Calculated properties

Experiment gives CaAuP (P63/mmc) a = 4.245, c = 7.87 Å (diffraction). We ran r²SCAN on hexagonal CaAuP [#194] and found that its ρ is 7.131 g/cm^3, its mean nearest-neighbour distance is 2.695 angstrom, its unit-cell edge length a is 4.264 angstrom, its unit cell dimension c is 7.928 angstrom and its ⟨d⟩ from the Au site to its 3 NNs is 2.462 angstrom.
When PtAl5 [P-3m1] is calculated with r²SCAN, the ρ is 5.816 g/cm^3, the mean nearest-neighbour distance is 2.712 angstrom, the unit-cell edge length a is 2.881 angstrom, the unit cell dimension c is 13.10 angstrom and the ⟨d⟩ from the Pt site to its 6 NNs is 2.611 angstrom.